DFT results

crystal & symmetry & case & theory & remark & result & experiment \\
\hline
CmO$_2$ & Fm$\bar{3}$m & - & LDA+U & - & total magnetic moment per atom 2.00 Bohr magnetons per atom & - \\
L10 CoPt & P4/mmm & Mn substituting for Pt, 25% Mn & HISS & - & mean density of states in a window of roughly ±0.4 eV centred on E$_F$ 0.353 states/eV per atom; spin polarization near the Fermi level -45.00 %; net μ$_{spin}$ per cell 13.59 μB; largest atomic spin magnetic moment 4.267 μB & - \\
Hf1 O16 W4 Zr1 & C2/m & - & rev-vdW-DF2 & - & mean separation ⟨d⟩ between zirconium and its 6 closest neighbors 2.082 angstrom; mean separation ⟨d⟩ between hafnium and its 6 closest neighbors 2.062 angstrom & - \\
I2 La2 Pb1 & R$\bar{3}$m & 2D slab, 1-layer slab & r2SCAN+D3(BJ) & - & E$_{form}$ -1.49 eV per atom & - \\
Br6 Cd1 Mn2 & - & 2D slab & DFT (PBEsol) & - & VBM depth below vacuum 5.95 eV & - \\
I2 Pb3 S2 & C2/m & - & hybrid DFT (HSE06) & - & minimum interatomic distance 2.723 angstrom & - \\
BaLaZrTiN5 & I4/mmm & - & DFT (PBEsol) & - & E$_{form}$ -1.25 eV per atom & - \\
O6 Ti2 U1 & C2/m & - & DFT (r2SCAN) & - & V/N 12.5 Å3/atom & volume 12.45 Å³/atom (diffraction) \\
Al1 As2 Ga2 Sb1 & Pm & - & hybrid DFT (HSE06) & - & calculated largest energy gap near the Fermi level 1.086 eV; calculated HOMO-LUMO energy gap ΔE$_{HL}$ 1.086 eV & - \\
Ga5 Rh2 & C2/c & - & BEEF-vdW & - & mean density of states in a window of roughly ±0.4 eV centred on E$_F$ 0.239 states/eV per atom & - \\
Np1 Pt1 & Cmcm & (010) face, film thickness 20.6 Å & DFT (LDA) & - & mean density of states in a window of roughly ±0.2 eV centred on E$_F$ 3.867 states/eV per atom; spin polarization near the Fermi level 84.08 %; largest atomic spin magnetic moment 3.569 μB & - \\
full-Heusler HfNi$_2$Sn & Fm$\bar{3}$m & substitutional niobium impurity at the hafnium site ($\mathrm{Nb_{Hf}}$), 1 out of 8 & DFT (PBEsol) & - & mean density of states in a window of roughly ±0.4 eV centred on E$_F$ 0.512 states/eV per atom & - \\
Sb6 Se2 Te7 & Cm & 2D slab, 2 ML & mTASK & doubtful & VBM depth below vacuum 4.46 eV & - \\
ZnGeN2 & I-42d & (110) surface, 8.0 Å film & HSEsol & - & VBM depth below vacuum 6.57 eV & - \\
ZnBi2O4 & C2/m & (010) surface, 5.1 Å film & BEEF-vdW & - & calculated electronic band gap 1.86 eV & - \\
Fe4NiPt3 & I4/mmm & - & DFT (PBEsol) & - & V/N 12.8 Å3/atom & - \\